Cu2CdSiTeS3 in Cm / r2SCAN / κ_lat along the a axis at room temperature from the phonon Boltzmann equation in r2SCAN: 3.76 W/m·K / κph(300 K) parallel to b from the Peierls–Boltzmann equation at the r²SCAN level: 3.32 W/m·K / lattice thermal conductivity along the c axis at room temperature (BTE, r2SCAN): 3.40 W/m·K / mean free path above which phonons carry half of the heat at room temperature (Boltzmann transport, r²SCAN): 148.1 nm / isotopically pure average lattice thermal conductivity at room temperature (r2SCAN, BTE): 3.43 W/m·K / r2SCAN BTE 4ph share of heat-carrying phonon scattering at room temperature: 14.9 %
WSi4As2P4 in P-6m2 / r2SCAN+rVV10 / κ_lat along the a axis at room temperature from the phonon Boltzmann equation in r2SCAN: 90.80 W/m·K / κph(300 K) parallel to b from the Peierls–Boltzmann equation at the r²SCAN level: 90.80 W/m·K / lattice thermal conductivity along the c axis at room temperature (BTE, r2SCAN): 2.02 W/m·K / mean free path above which phonons carry half of the heat at room temperature (Boltzmann transport, r²SCAN): 189.0 nm / isotopically pure average lattice thermal conductivity at room temperature (r2SCAN, BTE): 62.75 W/m·K / r2SCAN BTE 4ph share of heat-carrying phonon scattering at room temperature: 7.4 %
Cu2HgSiTe4 in I-4 / r2SCAN / κ_lat along the a axis at room temperature from the phonon Boltzmann equation in r2SCAN: 1.94 W/m·K / κph(300 K) parallel to b from the Peierls–Boltzmann equation at the r²SCAN level: 1.94 W/m·K / lattice thermal conductivity along the c axis at room temperature (BTE, r2SCAN): 1.64 W/m·K / mean free path above which phonons carry half of the heat at room temperature (Boltzmann transport, r²SCAN): 99.5 nm / isotopically pure average lattice thermal conductivity at room temperature (r2SCAN, BTE): 1.86 W/m·K / r2SCAN BTE 4ph share of heat-carrying phonon scattering at room temperature: 17.7 %
Ge9O3N10 in P21/m / r2SCAN / κ_lat along the a axis at room temperature from the phonon Boltzmann equation in r2SCAN: 5.49 W/m·K / κph(300 K) parallel to b from the Peierls–Boltzmann equation at the r²SCAN level: 42.62 W/m·K / lattice thermal conductivity along the c axis at room temperature (BTE, r2SCAN): 10.69 W/m·K / mean free path above which phonons carry half of the heat at room temperature (Boltzmann transport, r²SCAN): 51.2 nm / isotopically pure average lattice thermal conductivity at room temperature (r2SCAN, BTE): 20.78 W/m·K / r2SCAN BTE 4ph share of heat-carrying phonon scattering at room temperature: 8.5 %
HfSnO4 in P21212 / r2SCAN / κ_lat along the a axis at room temperature from the phonon Boltzmann equation in r2SCAN: 15.28 W/m·K / κph(300 K) parallel to b from the Peierls–Boltzmann equation at the r²SCAN level: 14.65 W/m·K / lattice thermal conductivity along the c axis at room temperature (BTE, r2SCAN): 9.11 W/m·K / mean free path above which phonons carry half of the heat at room temperature (Boltzmann transport, r²SCAN): 64.1 nm / isotopically pure average lattice thermal conductivity at room temperature (r2SCAN, BTE): 13.16 W/m·K / r2SCAN BTE 4ph share of heat-carrying phonon scattering at room temperature: 2.7 %
CaIn2O4 in Fd-3m / r2SCAN / κ_lat along the a axis at room temperature from the phonon Boltzmann equation in r2SCAN: 14.71 W/m·K / κph(300 K) parallel to b from the Peierls–Boltzmann equation at the r²SCAN level: 14.71 W/m·K / lattice thermal conductivity along the c axis at room temperature (BTE, r2SCAN): 14.71 W/m·K / mean free path above which phonons carry half of the heat at room temperature (Boltzmann transport, r²SCAN): 145.3 nm / isotopically pure average lattice thermal conductivity at room temperature (r2SCAN, BTE): 14.77 W/m·K / four-phonon contribution to the total scattering rate of heat-carrying phonons at room temperature (r2SCAN): 3 %
BiCuO2 in P2_1/m / r2SCAN+rVV10 / κ_lat along the a axis at room temperature from the phonon Boltzmann equation in r2SCAN: 5.84 W/m·K / κph(300 K) parallel to b from the Peierls–Boltzmann equation at the r²SCAN level: 6.86 W/m·K / lattice thermal conductivity along the c axis at room temperature (BTE, r2SCAN): 4.08 W/m·K / mean free path above which phonons carry half of the heat at room temperature (Boltzmann transport, r²SCAN): 50.7 nm / isotopically pure average lattice thermal conductivity at room temperature (r2SCAN, BTE): 5.36 W/m·K / r2SCAN BTE 4ph share of heat-carrying phonon scattering at room temperature: 8.6 %
VS3 in P21/m / r2SCAN+rVV10 (remark: without scattering by spins) / κ_lat along the a axis at room temperature from the phonon Boltzmann equation in r2SCAN: 9.37 W/m·K / κph(300 K) parallel to b from the Peierls–Boltzmann equation at the r²SCAN level: 13.49 W/m·K / lattice thermal conductivity along the c axis at room temperature (BTE, r2SCAN): 1.38 W/m·K / isotopically pure average lattice thermal conductivity at room temperature (r2SCAN, BTE): 8.09 W/m·K / largest principal value of the r2SCAN BTE lattice thermal conductivity tensor at room temperature: 13.49 W/m·K
Tl2LuSc5Te10 in Pm / r2SCAN / κ_lat along the a axis at room temperature from the phonon Boltzmann equation in r2SCAN: 0.30 W/m·K / κph(300 K) parallel to b from the Peierls–Boltzmann equation at the r²SCAN level: 0.69 W/m·K / lattice thermal conductivity along the c axis at room temperature (BTE, r2SCAN): 0.23 W/m·K / mean free path above which phonons carry half of the heat at room temperature (Boltzmann transport, r²SCAN): 2.1 nm / isotopically pure average lattice thermal conductivity at room temperature (r2SCAN, BTE): 0.41 W/m·K / r2SCAN BTE 4ph share of heat-carrying phonon scattering at room temperature: 21.0 %
CsNaSn2Sb2 in R-3m / r2SCAN+rVV10 / κ_lat along the a axis at room temperature from the phonon Boltzmann equation in r2SCAN: 1.18 W/m·K / κph(300 K) parallel to b from the Peierls–Boltzmann equation at the r²SCAN level: 1.18 W/m·K / lattice thermal conductivity along the c axis at room temperature (BTE, r2SCAN): 0.77 W/m·K / mean free path above which phonons carry half of the heat at room temperature (Boltzmann transport, r²SCAN): 9.2 nm / isotopically pure average lattice thermal conductivity at room temperature (r2SCAN, BTE): 1.04 W/m·K / r2SCAN BTE 4ph share of heat-carrying phonon scattering at room temperature: 19.8 %
HgCd3Se4 in P-4m2 / r2SCAN+rVV10 / κ_lat along the a axis at room temperature from the phonon Boltzmann equation in r2SCAN: 0.97 W/m·K / κph(300 K) parallel to b from the Peierls–Boltzmann equation at the r²SCAN level: 0.97 W/m·K / lattice thermal conductivity along the c axis at room temperature (BTE, r2SCAN): 0.62 W/m·K / mean free path above which phonons carry half of the heat at room temperature (Boltzmann transport, r²SCAN): 6.6 nm / isotopically pure average lattice thermal conductivity at room temperature (r2SCAN, BTE): 0.86 W/m·K / 4-phonon to total scattering rate ratio τ_4ph⁻¹/τ_tot⁻¹ for heat-carrying modes at room temperature (r2SCAN with dispersion correction): 36 %
InGa3N4 in Cmc21 / r2SCAN / κ_lat along the a axis at room temperature from the phonon Boltzmann equation in r2SCAN: 73.09 W/m·K / κph(300 K) parallel to b from the Peierls–Boltzmann equation at the r²SCAN level: 64.29 W/m·K / lattice thermal conductivity along the c axis at room temperature (BTE, r2SCAN): 74.03 W/m·K / mean free path above which phonons carry half of the heat at room temperature (Boltzmann transport, r²SCAN): 392.4 nm / isotopically pure average lattice thermal conductivity at room temperature (r2SCAN, BTE): 76.87 W/m·K / r2SCAN BTE 4ph share of heat-carrying phonon scattering at room temperature: 4.0 % [experiment: In0.25Ga0.75N (alloy, P63mc): thermal conductivity 2.8 W/(m K) (film, 608 nm, 295 K, time-domain thermoreflectance)]
GaGe2SbTe6 in P1 / r2SCAN+rVV10 / κ_lat along the a axis at room temperature from the phonon Boltzmann equation in r2SCAN: 0.67 W/m·K / κph(300 K) parallel to b from the Peierls–Boltzmann equation at the r²SCAN level: 0.65 W/m·K / lattice thermal conductivity along the c axis at room temperature (BTE, r2SCAN): 0.57 W/m·K / mean free path above which phonons carry half of the heat at room temperature (Boltzmann transport, r²SCAN): 16.4 nm / isotopically pure average lattice thermal conductivity at room temperature (r2SCAN, BTE): 0.64 W/m·K / r2SCAN BTE 4ph share of heat-carrying phonon scattering at room temperature: 17.0 %
ThRu4As10P2 in Imm2 / r2SCAN / κ_lat along the a axis at room temperature from the phonon Boltzmann equation in r2SCAN: 4.72 W/m·K / κph(300 K) parallel to b from the Peierls–Boltzmann equation at the r²SCAN level: 4.40 W/m·K / lattice thermal conductivity along the c axis at room temperature (BTE, r2SCAN): 5.30 W/m·K / mean free path above which phonons carry half of the heat at room temperature (Boltzmann transport, r²SCAN): 24.5 nm / isotopically pure average lattice thermal conductivity at room temperature (r2SCAN, BTE): 4.85 W/m·K / r2SCAN BTE 4ph share of heat-carrying phonon scattering at room temperature: 8.3 %
ZrSiO4 in I41/amd / r2SCAN / κ_lat along the a axis at room temperature from the phonon Boltzmann equation in r2SCAN: 20.20 W/m·K / κph(300 K) parallel to b from the Peierls–Boltzmann equation at the r²SCAN level: 20.20 W/m·K / lattice thermal conductivity along the c axis at room temperature (BTE, r2SCAN): 24.16 W/m·K / mean free path above which phonons carry half of the heat at room temperature (Boltzmann transport, r²SCAN): 54.7 nm / isotopically pure average lattice thermal conductivity at room temperature (r2SCAN, BTE): 21.94 W/m·K / r2SCAN BTE 4ph share of heat-carrying phonon scattering at room temperature: 4.0 % [experiment: thermal conductivity 0.0401 W/(cm K) (zircon, single crystal, in the basal plane, 318.7 K, natural crystal with some impurity), thermal conductivity 4.8 W/(m K) (zircon, along c, 298 K)]
CuAuAs2Te2 in P2_1/c / r2SCAN+rVV10 / κ_lat along the a axis at room temperature from the phonon Boltzmann equation in r2SCAN: 1.93 W/m·K / κph(300 K) parallel to b from the Peierls–Boltzmann equation at the r²SCAN level: 0.96 W/m·K / lattice thermal conductivity along the c axis at room temperature (BTE, r2SCAN): 1.91 W/m·K / mean free path above which phonons carry half of the heat at room temperature (Boltzmann transport, r²SCAN): 47.0 nm / isotopically pure average lattice thermal conductivity at room temperature (r2SCAN, BTE): 1.64 W/m·K / r2SCAN BTE 4ph share of heat-carrying phonon scattering at room temperature: 12.6 %
orthorhombic CaGe2O5 / r2SCAN / κ_lat along the a axis at room temperature from the phonon Boltzmann equation in r2SCAN: 7.68 W/m·K / κph(300 K) parallel to b from the Peierls–Boltzmann equation at the r²SCAN level: 11.49 W/m·K / lattice thermal conductivity along the c axis at room temperature (BTE, r2SCAN): 11.96 W/m·K / mean free path above which phonons carry half of the heat at room temperature (Boltzmann transport, r²SCAN): 63.5 nm / isotopically pure average lattice thermal conductivity at room temperature (r2SCAN, BTE): 10.56 W/m·K / r2SCAN BTE 4ph share of heat-carrying phonon scattering at room temperature: 3.4 %
GaN in P4_2/mnm / r2SCAN / κ_lat along the a axis at room temperature from the phonon Boltzmann equation in r2SCAN: 138.25 W/m·K / κph(300 K) parallel to b from the Peierls–Boltzmann equation at the r²SCAN level: 138.25 W/m·K / lattice thermal conductivity along the c axis at room temperature (BTE, r2SCAN): 199.01 W/m·K / mean free path above which phonons carry half of the heat at room temperature (Boltzmann transport, r²SCAN): 766.0 nm / isotopically pure average lattice thermal conductivity at room temperature (r2SCAN, BTE): 170.60 W/m·K / r2SCAN BTE 4ph share of heat-carrying phonon scattering at room temperature: 4.5 % [experiment: GaN (P63mc): thermal conductivity 2 W/(cm K) (single crystal, 1e+18 carriers per cm³, in the basal plane, 298 K, n-type, laser flash), thermal conductivity 200 W/(m K) (along c)]
rutile SnO2 in P4_2/mnm / r2SCAN / κ_lat along the a axis at room temperature from the phonon Boltzmann equation in r2SCAN: 39.24 W/m·K / κph(300 K) parallel to b from the Peierls–Boltzmann equation at the r²SCAN level: 39.24 W/m·K / lattice thermal conductivity along the c axis at room temperature (BTE, r2SCAN): 59.90 W/m·K / mean free path above which phonons carry half of the heat at room temperature (Boltzmann transport, r²SCAN): 80.2 nm / isotopically pure average lattice thermal conductivity at room temperature (r2SCAN, BTE): 48.75 W/m·K / r2SCAN BTE 4ph share of heat-carrying phonon scattering at room temperature: 3.8 % [experiment: thermal conductivity 55 W/(m K) (rutile, in the basal plane), thermal conductivity 51.4 W/(m K) (tetragonal, single crystal, along c, 298 K, laser flash)]
Ba2AuAs in Cmcm / r2SCAN+rVV10 (remark: without scattering by electrons; metallic, and in good metals electrons carry most of the heat; the lattice part leaves out scattering by electrons, so may be too high) / κ_lat along the a axis at room temperature from the phonon Boltzmann equation in r2SCAN: 1.87 W/m·K / κph(300 K) parallel to b from the Peierls–Boltzmann equation at the r²SCAN level: 0.54 W/m·K / lattice thermal conductivity along the c axis at room temperature (BTE, r2SCAN): 2.11 W/m·K / isotopically pure average lattice thermal conductivity at room temperature (r2SCAN, BTE): 1.51 W/m·K / largest principal value of the r2SCAN BTE lattice thermal conductivity tensor at room temperature: 2.11 W/m·K
MgAl2SiN4 in Pnma / r2SCAN+rVV10 / κ_lat along the a axis at room temperature from the phonon Boltzmann equation in r2SCAN: 43.93 W/m·K / κph(300 K) parallel to b from the Peierls–Boltzmann equation at the r²SCAN level: 53.81 W/m·K / lattice thermal conductivity along the c axis at room temperature (BTE, r2SCAN): 49.81 W/m·K / mean free path above which phonons carry half of the heat at room temperature (Boltzmann transport, r²SCAN): 283.9 nm / isotopically pure average lattice thermal conductivity at room temperature (r2SCAN, BTE): 50.47 W/m·K / r2SCAN BTE 4ph share of heat-carrying phonon scattering at room temperature: 5.9 %
CuGa3P2Se2 in P-4m2 / r2SCAN / κ_lat along the a axis at room temperature from the phonon Boltzmann equation in r2SCAN: 12.40 W/m·K / κph(300 K) parallel to b from the Peierls–Boltzmann equation at the r²SCAN level: 12.40 W/m·K / lattice thermal conductivity along the c axis at room temperature (BTE, r2SCAN): 6.71 W/m·K / mean free path above which phonons carry half of the heat at room temperature (Boltzmann transport, r²SCAN): 163.6 nm / isotopically pure average lattice thermal conductivity at room temperature (r2SCAN, BTE): 10.71 W/m·K / r2SCAN BTE 4ph share of heat-carrying phonon scattering at room temperature: 13.3 %
Al4Rh2O9 in P6322 / r2SCAN / κ_lat along the a axis at room temperature from the phonon Boltzmann equation in r2SCAN: 33.40 W/m·K / κph(300 K) parallel to b from the Peierls–Boltzmann equation at the r²SCAN level: 33.40 W/m·K / lattice thermal conductivity along the c axis at room temperature (BTE, r2SCAN): 23.44 W/m·K / mean free path above which phonons carry half of the heat at room temperature (Boltzmann transport, r²SCAN): 100.7 nm / isotopically pure average lattice thermal conductivity at room temperature (r2SCAN, BTE): 30.20 W/m·K / r2SCAN BTE 4ph share of heat-carrying phonon scattering at room temperature: 1.8 %
NaBiTeSe in F-43m / r2SCAN+rVV10 / κ_lat along the a axis at room temperature from the phonon Boltzmann equation in r2SCAN: 1.09 W/m·K / κph(300 K) parallel to b from the Peierls–Boltzmann equation at the r²SCAN level: 1.09 W/m·K / lattice thermal conductivity along the c axis at room temperature (BTE, r2SCAN): 1.09 W/m·K / mean free path above which phonons carry half of the heat at room temperature (Boltzmann transport, r²SCAN): 19.4 nm / isotopically pure average lattice thermal conductivity at room temperature (r2SCAN, BTE): 1.10 W/m·K / r2SCAN BTE 4ph share of heat-carrying phonon scattering at room temperature: 8.0 %